DFT results

SCAN predicts that Bi substituting for Si (BiSi) in GeSi2O6 in C2 (1 out of 8) has a total spin moment per cell of 1 μ_B and a largest atomic spin magnetic moment of 0.323 μ_B.
r2SCAN predicts that SnC2Si5 in Amm2 (remark: doubtful: the average over energy may be far from the value at the Fermi level itself, and can even change the other way) has an average DOS within approximately ±0.4 eV of the Fermi level of 0.193 states/eV per atom.
PBE gives the neutral O self-interstitial (O_i) in GeSi3O8 in Cmmm (24 atoms/cell) a max. displacement of host atoms of 0.694 Å.
PBEsol predicts that the (100) surface plane of AuRbI3 in C2/m (11.7 Å thick film) has an EA of 4.38 eV.
LDA gives Al5Ag in P2/m a V/N of 15.9 Å³ per atom.
revPBE predicts that the (001) surface plane of α-tungsten disilicide (11.7 Å thick film) has an average DOS within approximately ±0.2 eV of the Fermi level of 0.474 states/eV per atom.
PBEsol gives the (100) surface of TaNO in C2/m (6.2 Å film) a mean NN distance of 1.954 Å, a z_max − z_min of the slab's atomic positions of 4.482 Å and a min. internuclear distance of 1.893 Å.
PBE gives the (110) surface plane of PbZnMnTi in Pmm2 (7.1 Å thick film) (remark: doubtful) an average DOS within approximately ±0.2 eV of the Fermi level of 0.795 states/eV per atom, a spin polarisation of the electronic states near the Fermi level of -22.59 % and a largest atomic spin magnetic moment of 3.129 μ_B.
HSE06@PBE gives TlRbO in P4/nmm a calculated band-gap energy of 1.15 eV.
PET-OMat-S (machine-learned potential) gives NiFe2Co3 in Pmm2 a V/N of 11.1 Å³ per atom.
HSE06@PBE predicts that a (11-20) surface slab of GaInN2 (thickness ≈ 8 Å, indices referred to the ordered cell) has an EA of 4.29 eV.
PBE predicts that HfSnGe3SiN8 in Pm (remark: doubtful) has a harmonic average of the effective mass of holes over crystal directions of 2.256 m0.
revTPSS gives B substituting for C (BC) in GaTi2C MAX phase in P63/mmc (25% B substitution) an average DOS within approximately ±0.4 eV of the Fermi level of 0.453 states/eV per atom.
PET-MAD-S 1.6 (machine-learned potential) predicts that MoNb5N6 in P-6m2 has a single-crystal elastic constant C44 of 162.7 GPa.
HSE06@PBE predicts that an atomically thin sheet of α-lead(II) oxide in P4/nmm (number of layers: 2) has a calculated lowest direct bandgap of 3.197 eV. In experiments on bulk PbO (P4/nmm), the smallest direct gap is 2.84 eV (300 K, optical absorption).
MACE-MPA-0 (machine-learned potential) gives MgCd4ZnSe6 in Pm a V/N of 28.5 Å³ per atom.
PBEsol gives the (10-10) surface plane of Ti2ZrN3 in P-3m1 (8.0 Å thick film) an E_surf of 2.92 J/m^2.
LDA predicts that Cl substituting for O (ClO) in thenardite (sodium sulfate) in Fddd (1 out of 16) has a total spin moment per cell of 1 μ_B and a largest atomic spin magnetic moment of 0.381 μ_B.
r2SCAN predicts that Mo substituting for Ta (MoTa) in Nb3Ta2N5 in P-6m2 (1 out of 8) has a substitutional energy of 1.45 eV.
PBEsol predicts that the (001) surface plane of rocksalt yttrium bismuthide in Fm-3m (18.7 Å thick film) has an E_surf of 0.57 J/m^2.
PBE predicts that ZnMgO2 in C2/m has a calculated width of the largest electronic gap close to EF of 2.013 eV and a calculated HOMO-LUMO energy gap ΔEHL of 2.013 eV. Experiment gives Mg0.5Zn0.5O (alloy) a band gap of 4.5 eV (film).
PBE predicts that the (101) surface plane of CuAl2-type In2Ag (8.9 Å thick film) has a work function of 3.92 eV.
PET-MAD-S 1.6 (machine-learned potential) gives SnCuAg2 in Pmmn a modulus of rigidity (Hill average) of 23.22 GPa and a modulus of elasticity (Hill average) of 64.16 GPa.
MACE-MPA-0 (machine-learned potential) gives the (100) surface plane of NiMgF4 in Cmmm (9.9 Å thick film) an E_surf of 0.79 J/m^2.
HSE06 gives the (110) surface plane of GaSb (gallium antimonide) (8.8 Å thick film) an ionization potential of 4.94 eV. Experiment gives the (110) surface of GaSb (F-43m) an ionisation energy of 4.76 eV (single crystal, (110) face, photoelectric threshold).
SCAN gives the (0001) surface plane of Bi2Mg2Ca in P-3m1 (22.8 Å thick film) an ionization potential of 3.82 eV.
r²SCAN+rVV10 predicts that Bi substituting for S (BiS) in AuKS in Cmcm (1 out of 8) has a total spin moment per cell of 1 μ_B and a largest atomic spin magnetic moment of 0.201 μ_B.
PBEsol predicts that the (100) surface plane of In2NP in Pmn21 (5.7 Å thick film) has an EA of 4.46 eV.
PBE gives GaHf2 in I4/mcm a V/N of 19.9 Å³ per atom. Experimentally, GaHf2 (I4/mcm) has a volume of 19.74 Å³/atom (diffraction).
B3LYP gives the (010) surface plane of monoclinic copper germanium sulfide in Cc (17.0 Å thick film) an EA of 4.35 eV.
WC gives a (0001) surface slab of Rh2S3 (rhodium(III) sulfide) (approx. thickness 8 Å, Al instead of the outermost Rh) an EA of 5.28 eV.
PET-OMAD-S (machine-learned potential) gives Al4As3P in P-43m a V/N of 22.2 Å³ per atom.